Calculated properties

compound & symmetry & case & functional & remark & result & measured \\
\hline
hexagonal ordered Si₀.₅Ge₀.₅ & P6̄m2, No. 187 & -1% biaxial strain in the (10-10) plane & Tersoff (force field) & - & elastic strain energy 2.526 meV/atom; mean in-plane stress σ_∥ (positive = tensile) -1.927 GPa & - \\
monoclinic rhodium monosilicide & P2₁/c, No. 14 & -1.5% biaxial strain in the (100) plane, other dimensions held & DFT (r2SCAN) & doubtful & DOS near E_F (about ±0.2 eV) 0.067 states/eV per atom & - \\
wurtzite cadmium(II) selenide & P6₃mc, No. 186 & -0.8% biaxial strain in the (11-20) plane & PBE+D3(BJ) & without LO-TO splitting & highest optical phonon frequency at Γ 189 cm-1 & - \\
YGaS3 & R3c & at 0.5 GPa & DFT (PBE) & - & directionally averaged hole effective mass (harmonic mean) 0.705 m_0 & - \\
Cd2SSe & P3m1 & +3% uniaxial strain along [0001], other dimensions held & Stillinger-Weber (force field) & - & elastic strain energy 7.962 meV/atom; axial stress under uniaxial loading (tensile positive) 3.193 GPa & - \\
C54 NbSi2 & Fddd & - & DFT (PBE) & - & lattice parameter a 4.814 angstrom; b lattice parameter 8.494 angstrom; c-axis lattice parameter 8.691 angstrom; density 5.572 g/cm³; average nearest-neighbour interatomic distance 2.558 angstrom & NbSi2 (hexagonal, P6222): density 5.7 g/cm³ (298 K) \\
trigonal Pb₆S₃SeTe₂ & P3m1, No. 156 & - & DFT-LDA & - & directionally averaged hole effective mass (harmonic mean) 0.270 m_0 & - \\
BaTiO3 & Amm2 & - & DFT (r2SCAN) & - & lattice parameter a 3.963 angstrom; b lattice parameter 5.716 angstrom; c-axis lattice parameter 5.748 angstrom; density 5.947 g/cm³; average nearest-neighbour interatomic distance 2.064 angstrom; closest interatomic contact involving titanium 1.852 angstrom & a = 3.986, b = 5.674, c = 5.69 Å (diffraction, on the paper's own axes); BaTiO3 (perovskite, P4mm): density 6.02 g/cm³ \\
trigonal AsGa₃N₄ & P3m1, No. 156 & on the lattice of InGa3N4 & revPBE & - & calculated band gap 0.23 eV & - \\
PtNi3 & C2/m & +1% uniaxial strain along [010] & MEAM (force field) & - & mean atomic volume 12.2 Å^3/atom & - \\
rhombohedral HfNb₄C₅ (hafnium niobium carbide) & R3̄m, No. 166 & - & PET-OMat-S (machine-learned potential) & - & softest optical mode frequency at q = 0 (negative if unstable) 92.03 cm-1 & - \\
Ga2SSe2 & P3m1 & at 3 GPa & PBE+D3 & - & DOS near E_F (about ±0.2 eV) 0.255 states/eV per atom & - \\
monoclinic CoAuSn₄ intermetallic & C2/m, No. 12 & - & WC & - & magnetization M 0.10 μB per atom & - \\
monoclinic RuPtInSb (ruthenium platinum indium antimonide) & Cm, No. 8 & +1.2% biaxial strain in the (001) plane & DFT (r2SCAN) & - & lattice parameter a 13.11 angstrom; b lattice parameter 4.330 angstrom; c-axis lattice parameter 5.550 angstrom; density 11.28 g/cm³; average nearest-neighbour interatomic distance 2.697 angstrom; minimum first-shell coordination distance d_min of In 2.689 angstrom & - \\
tetragonal ordered Ta₀.₆Nb₀.₄Ru & P4/mmm, No. 123 & -1% biaxial strain in the (110) plane & DFT-LDA & - & calculated band gap 0.00 eV & - \\
monoclinic HgZn₇SeTe₇ & Pm, No. 6 & +1% uniaxial strain along [001] & DFT (PBE) & - & calculated direct gap E_g,dir 0.390 eV & - \\